Computed values

crystal  symmetry  theory  average volume per atom [Å³/atom]  experiment
Mn3Sc4Cr2O12  I4_1/amd  r2SCAN  12  -
RbHgF3  Pnma  r2SCAN  18  RbHgF3 (Pm-3m): volume 17.86 Å³/atom (diffraction)
BaSc4Ti22Tc24  P4/mmm  r2SCAN  17  -
columbite-type ZnV2O6  -  r2SCAN+rVV10  10  ZnV2O6 (C2): volume 11.07 Å³/atom (diffraction)
La2C2N  C2/m  r2SCAN  18  -
LuIn3O6  P-3  r2SCAN  13  -
MgZnO2  Pmmn  r2SCAN+rVV10  9  -
Ti3C2Bi  P63/mmc  r2SCAN+rVV10  14  -
CuZn2AlSe4  I-42m  r2SCAN+rVV10  22  -
Ba2Sr3CaMg2Si4O16  P3m1  r2SCAN+rVV10  13  -
BaNi2Pt6HgSi8  P1  PBEsol  17  -
Mg36Hf4BiN3  P-3m1  r2SCAN  21  -